According to PBEsol, tetragonal Nb1 P1 (No. 109) (ε_biax = +1% in the (100) plane) has a lattice constant c of 11.40 Å, a density of 6.547 g/cm³, a mean distance to the nearest neighbour of 2.527 Å, a shortest distance from Nb to its first shell of neighbours of 2.524 Å, a longest distance from Nb to its first shell of neighbours of 2.532 Å and a strain normal to the (100) plane of -0.861 %. In experiments on unstrained Nb1 P1 (β, I41md), a = 3.34, c = 11.408 Å and the density is 6.54 g/cm³ (X-ray).

At the PBE level, tetragonal Li2 S4 Sn1 Zn1 (No. 121) (-1.5% strain applied along the [100] axis) shows a lattice constant c of 11.61 Å, a density of 3.136 g/cm³, a mean distance to the nearest neighbour of 2.392 Å, a shortest distance from Sn to its first shell of neighbours of 2.434 Å, a longest distance from Sn to its first shell of neighbours of 2.434 Å and a mean transverse strain of 0.623 %. Measurements on unstrained Li2 S4 Sn1 Zn1 (phase not stated) find a density of 3.173 g/cm³ (calculated from X-ray cell).

According to PBE, tetragonal Te1 Tl1 (No. 140) (ε_biax = -2% in the (100) plane) has a lattice constant c of 6.076 Å, a density of 8.194 g/cm³, a mean distance to the nearest neighbour of 3.273 Å, a shortest distance from Tl to its first shell of neighbours of 3.481 Å, a longest distance from Tl to its first shell of neighbours of 3.916 Å and a strain normal to the (100) plane of 2.360 %. As measured, unstrained Te1 Tl1 (tetragonal, I4/mcm) has a = 12.94, c = 6.158 Å and a density of 8.42 g/cm³.

According to PBEsol, tetragonal Mn1 Te1 (No. 119) (1.5 GPa) (remark: doubtful) has a lattice constant c of 5.938 Å.

According to PBE, tetragonal O6 Pb2 Sn1 Zr1 (No. 99) (remark: doubtful) has a lattice constant c of 8.392 Å.

At the r2SCAN level, hexagonal S2 Sc1 Tl1 (No. 194) (ε_biax = -2% in the (10-10) plane) shows a lattice constant c of 14.66 Å, a density of 5.759 g/cm³, a mean distance to the nearest neighbour of 2.719 Å, a shortest distance from Tl to its first shell of neighbours of 3.136 Å, a longest distance from Tl to its first shell of neighbours of 3.154 Å and a strain normal to the (10-10) plane of 1.386 %. In experiments on unstrained S2 Sc1 Tl1 (P63/mmc), a = 3.761, c = 14.942 Å (powder).

At the PBE level, hexagonal Al1 C6 Ta8 Ti1 (No. 187) (-2% strain applied along the [11-20] axis) shows a lattice constant c of 24.80 Å, a density of 12.77 g/cm³, a longest distance from Ti to its first shell of neighbours of 3.128 Å and a mean transverse strain of 0.530 %.

At the PBE level, rhombohedral Cl1 Cs1 O3 (No. 160) (remark: doubtful) shows a lattice constant c of 8.884 Å. Experimentally, it has a = 6.424, c = 8.254 Å (298 K, X-ray diffraction).